DFT results

* orthorhombic IrCu<sub>3</sub> (Pmm2, orthorhombic): MACE-MPA-0 (machine-learned potential) E<sub>form</sub> 0.09 eV/atom
* orthorhombic NiHgO<sub>4</sub> (Amm2, orthorhombic): DFT (PBEsol) (remark: doubtful: it includes the strain energy of another functional's geometry) E<sub>form</sub> -0.07 eV/atom
* trigonal Ti<sub>2</sub>SiCN<sub>2</sub> (P3m1, trigonal): DFT (PBEsol) E<sub>form</sub> -1.10 eV/atom
* monoclinic TaZr<sub>3</sub>Si<sub>2</sub>Ge<sub>2</sub> (Pm, monoclinic): optB88-vdW E<sub>form</sub> -0.59 eV/atom
* In6Se7 (P21/m): DFT-LDA (remark: doubtful: it includes the strain energy of another functional's geometry) E<sub>form</sub> -0.47 eV/atom
* orthorhombic InTlTeSe (Ima2, orthorhombic): RPBE (remark: doubtful: it includes the strain energy of another functional's geometry) E<sub>form</sub> -0.43 eV/atom
* orthorhombic AgTaO<sub>3</sub> (silver tantalate) (Cmcm, orthorhombic): r2SCAN+rVV10 E<sub>form</sub> -2.07 eV/atom
* FeCo2Ni (P4/mmm): RPBE E<sub>form</sub> 0.01 eV/atom
* FeSi-type RuSi (P213): DFT (PBEsol) E<sub>form</sub> -0.68 eV/atom [lab value: RuSi (phase not stated): formation enthalpy = -84.5 kJ/mol (298 K)]
* hexagonal TaMoS<sub>4</sub> (P-6m2, hexagonal): rev-vdW-DF2 E<sub>form</sub> -1.10 eV/atom
* BaLaSi4 (P2/m): WC E<sub>form</sub> -0.55 eV/atom
* orthorhombic Ti<sub>2</sub>HfMoSi<sub>4</sub> (Pmm2, orthorhombic): r2SCAN meta-GGA E<sub>form</sub> -0.38 eV/atom
* tetragonal TiMoRu<sub>3</sub>Co<sub>3</sub> (P4mm, tetragonal): DFT (PBEsol) E<sub>form</sub> -0.13 eV/atom
* orthorhombic CoNi<sub>2</sub>Sn<sub>6</sub> (Immm, orthorhombic): rSCAN (remark: doubtful: it includes the strain energy of another functional's geometry) E<sub>form</sub> -0.09 eV/atom
* Pb2HfTiO6 (Fm-3m): DFT (PBEsol) E<sub>form</sub> -2.44 eV/atom
* hexagonal HfSiO<sub>4</sub> (hafnium orthosilicate) (P6<sub>3</sub>mc, hexagonal): MACE-MPA-0+D3(BJ) (machine-learned potential) E<sub>form</sub> -3.15 eV/atom [lab value: HfSiO4 (I41/amd): formation enthalpy = -2050 kJ/mol (powder, 298 K, drop solution calorimetry)]